Formula & Symmetry & Case & Method & Remark & Result & observed \\
\hline
Sn3Au3AgIn2 & P3m1, No. 156 & same cell size and shape as In2CuAu3Sn3 & vdW-DF3-opt2 & doubtful & DOS near E_F (about ±0.2 eV) 0.295 states/eV per atom & - \\
TiTaMn4 & F-43m & - & LDA & - & DOS near E_F (about ±0.2 eV) 1.583 states/eV per atom; spin polarization near the Fermi level 0.72 %; maximum site-projected spin moment 0.505 Bohr magnetons & - \\
Al3Rh2W & P4/mmm, No. 123 & - & HSE06 & doubtful: it includes the strain energy of another functional's geometry & formation energy from the elements -0.81 eV per atom & - \\
fluorite-type AmO2 & - & - & r²SCAN & - & cell volume per atom 12.9 Å3/atom & volume 12.95 Å³/atom (diffraction) \\
MnMg6As2 & P-62m, No. 189 & uniaxial strain ∥ [0001]: +1.5%, transverse dimensions constant & TM & - & net magnetic moment μ 0.43 μ_B/atom & - \\
MgLi3O & Pm-3m, No. 221 & - & MACE-MPA-0 (machine-learned potential) & - & polycrystalline longitudinal elastic wave velocity v_l 6.846 km s⁻¹; isotropic aggregate V_S 3.982 km s⁻¹; θ_D from elastic constants 547.9 K & - \\
ordered GeSSe0.5Te0.5 & Pm, No. 6 & +1.5% biaxial (100) strain at constant perpendicular cell length & r2SCAN+D3(BJ) & - & mean NN distance 2.465 Å; minimum first-shell distance around Ge 2.365 Å; maximum first-shell bond length around germanium 2.897 Å & - \\
As2S3 & P-1, No. 2 & +2% biaxial (001) strain at constant perpendicular cell length & rev-vdW-DF2 & - & directionally averaged hole effective mass (harmonic mean) 1.260 m₀; E(ε) − E(0) 2.947 meV atom⁻¹; mean in-plane stress σ_∥ (positive = tensile) 0.998 GPa & - \\
ordered Al0.75In0.25PS3Se & P1, No. 1 & - & SevenNet-0+D3(BJ) (machine-learned potential) & - & bulk modulus B 26 GPa & - \\
MgHg3S2Se2 & R-3m & on the lattice of MgPb3S2Se2 & r²SCAN & - & mean NN distance 2.930 Å; average distance from the Hg site to its 6 nearest neighbors 2.995 Å & - \\
Ru2YGeP & I4mm, No. 107 & - & r2SCAN+rVV10 & - & DOS near E_F (about ±0.2 eV) 0.328 states/eV per atom & - \\
Mn4TaTi3 & Fmmm, No. 69 & - & PBEsol & - & length of lattice vector a 5.927 Å; lattice parameter b 8.383 Å; c-axis length 16.76 Å; ρ 8.681 g/cm^3; mean NN distance 2.560 Å & - \\
Ta2FeBa3O9 & P-3m1, No. 164 & - & CHGNet 0.3.0 (machine-learned potential) & - & elastic constant C44 17.46 GPa; Poisson's ratio from the Hill-averaged bulk and shear moduli 0.420; polycrystalline longitudinal elastic wave velocity v_l 4.591 km s⁻¹; isotropic aggregate V_S 1.702 km s⁻¹; θ_D from elastic constants 236.8 K & - \\
ordered ZrS1.5Se0.5 & Fmm2, No. 42 & - & vdW-DF & doubtful: it includes the strain energy of another functional's geometry & formation energy from the elements -1.30 eV per atom & - \\
Cr2MnO8 & P-3, No. 147 & parallel spin alignment & TASK & - & net magnetic moment μ 0.27 μ_B/atom & - \\
InHBr2 & I4/mcm, No. 140 & - & HSE06 & - & calculated bandgap energy 2.29 eV & - \\